Calculated properties

Within CHGNet 0.3.0 (machine-learned potential), ScBN2 (Cm) (+1% biaxial strain in the (001) plane) is found to have an average volume per atom of 9.9 Å³/atom. Within MACE-MPA-0 (machine-learned potential), intermetallic TaWMoNi (F-43m) is found to have an average volume per atom of 15.2 Å³/atom. Within GGA-PBE, GeHf2O6 (C2) is found to have an average volume per atom of 21.6 Å³/atom. Within GGA-PBE, WMoN2 (tungsten molybdenum nitride) (P3m1) (remark: doubtful: the k-mesh, or the interpolation on it, may be too coarse) is found to have a ⟨v_F⟩ of 3.552 10⁵ m/s. rock-salt zirconium carbide (Fm-3m) was studied in GGA-PBEsol, where its DOS near E_F (about ±0.2 eV) equals 0.153 states/eV per atom and its ⟨v_F⟩ equals 5.609 10⁵ m/s. CdHgZn2Te4 (cadmium mercury zinc telluride) (I-4) (+1.5% uniaxial strain along [110]) was studied in HSE06@PBE, where its computed energy gap equals 1.28 eV. Within HSE06@PBE, NaNbO3 (sodium niobate) (Pna21) is found to have a computed energy gap of 4.36 eV. Experimentally, NaNbO3 (Pbcm) has a band gap of 3.28 eV (approximate). OsFe3B8 (Amm2) was studied in SevenNet-l3i5 (machine-learned potential), where its average volume per atom equals 8.1 Å³/atom. Within PET-OMat-S (machine-learned potential), TaNbMoP3 (tantalum niobium molybdenum phosphide) (P3m1) (remark: without LO-TO splitting) is found to have a highest Γ-point phonon frequency of 412 cm^-1. Within r²SCAN, a 2D sheet of H2FeO2 (+1% biaxial strain in its plane) is found to have a highest spin magnetic moment among all atomic sites of 3.679 Bohr magnetons. rock-salt rubidium bromide (Fm-3m) was studied in LDA, where its hole effective mass (harmonic mean over directions) equals 1.305 m0. Within GGA-PBE, intermetallic Mg3Sn (Pm-3m) (remark: without LO-TO splitting) is found to have a highest Γ-point phonon frequency of 232 cm^-1. InB2N2P (Imm2) was studied in r²SCAN (remark: doubtful: it includes the strain energy of another functional's geometry), where its ΔH_f equals -0.53 eV atom⁻¹. Within HSE, Al2PSb (R3m) (on the lattice of Al2PAs) is found to have a computed energy gap of 0.72 eV. Within GGA-PBEsol, HfSnSi2O8 (I-4m2) (-1.5% uniaxial strain along [001], other dimensions held) is found to have a hole effective mass (harmonic mean over directions) of 2.201 m0, a strain energy of 3.789 meV atom⁻¹ and a σ (uniaxial, tension positive) of -7.328 GPa. fluorite-type cobalt disilicide was studied in LDA, where its DOS near E_F (about ±0.2 eV) equals 0.349 states/eV per atom and its ⟨v_F⟩ equals 7.448 10⁵ m/s. Within PET-OMat-S+D3(BJ) (machine-learned potential), Mg2CaHgO4 (magnesium calcium mercury oxide) (R3m) (at 5 GPa) is found to have an average volume per atom of 11.3 Å³/atom. Within WC, intermetallic Nb3MoRu5Co3 (Pmm2) is found to have a DOS near E_F (about ±0.4 eV) of 1.079 states/eV per atom. RbBF4 (Cmcm) was studied in HSE, where its computed smallest valence-to-conduction band gap at the same k-point equals 9.807 eV. CuAu-type NaBi was studied in LDA+SOC, where its DOS near E_F (about ±0.2 eV) equals 0.316 states/eV per atom and its ⟨v_F⟩ equals 9.235 10⁵ m/s. zinc-blende GaN (F-43m) (+0.75% uniaxial strain along [111]) was studied in GW (G0W0 from LDA), where its computed smallest valence-to-conduction band gap at the same k-point equals 2.703 eV. Measurements on unstrained GaN (cubic, F-43m) find a band gap of 3.23 eV (300 K). SrBaZr2O6 (strontium barium zirconium oxide) (Amm2) was studied in r²SCAN, where its length of lattice vector a equals 8.350 Å, its b-axis length equals 5.905 Å, its c lattice constant equals 5.910 Å, its D_calc equals 5.737 g/cm³ and its average nearest-neighbor distance equals 2.234 Å. Within r²SCAN, a 2D sheet of SnWS2Se2 is found to have a workfunction of 5.43 eV. In3Al2P5 (indium aluminum phosphide) (R3m) (+1.6% uniaxial strain along [0001]) was studied in MACE-MPA-0 (machine-learned potential), where its average volume per atom equals 24.3 Å³/atom. Ti2MoPtSi4 (titanium molybdenum platinum silicide) (Pm) (at 8 GPa) was studied in GGA-PBE, where its DOS near E_F (about ±0.2 eV) equals 0.470 states/eV per atom. Ge4STe3 (Pm) (+2.25% biaxial strain in the (001) plane) was studied in LDA (VWN), where its computed energy gap equals 0.36 eV. Within PET-OMat-S (machine-learned potential), Ti2SiCN2 (P3m1) is found to have an elastic modulus C11 of 87.42 GPa, an elastic modulus C12 of 535.1 GPa, an elastic modulus C13 of 115.9 GPa, an elastic modulus C33 of 534.0 GPa and an elastic modulus C44 of -248.2 GPa. MnCoP (manganese cobalt phosphide) (Pnma) was studied in GGA-PBEsol, where its length of lattice vector a equals 5.773 Å, its b-axis length equals 3.413 Å, its c lattice constant equals 6.596 Å, its D_calc equals 7.402 g/cm³ and its average nearest-neighbor distance equals 2.230 Å. As measured, it has a = 5.947, b = 3.504, c = 6.726 Å (diffraction, on the paper's own axes). Within PET-OMAD-S (machine-learned potential), rock-salt MgS (Fm-3m) is found to have an aggregate compressional wave velocity V_P of 7.296 km s⁻¹, an isotropic aggregate V_S of 4.482 km s⁻¹ and an elastic Debye temperature θ_D of 568.8 K. Within GGA-PBEsol, Sr2SnZrO6 (strontium tin zirconium oxide) (P4/mmm) is found to have a computed energy gap of 2.65 eV. Hg3Zn3S5Se (P3m1) (+1% biaxial strain in the (0001) plane) was studied in GGA-PBEsol, where its length of lattice vector a equals 4.006 Å, its c lattice constant equals 19.83 Å, its D_calc equals 6.249 g/cm³, its average nearest-neighbor distance equals 2.412 Å, its distance from selenium to the closest atom in its first coordination shell equals 2.442 Å and its first-shell Se bond distance (max.) equals 2.611 Å. L12 Pd3Mn was studied in r²SCAN, where its DOS near E_F (about ±0.2 eV) equals 0.761 states/eV per atom, its degree of spin polarisation around E_F equals -37.57 % and its highest spin magnetic moment among all atomic sites equals 4.181 Bohr magnetons. In the lab, Pd3Mn (I4/mmm) shows an ordered moment of 4 μB (for Mn, give or take 0.2, by neutron diffraction, on a polycrystal).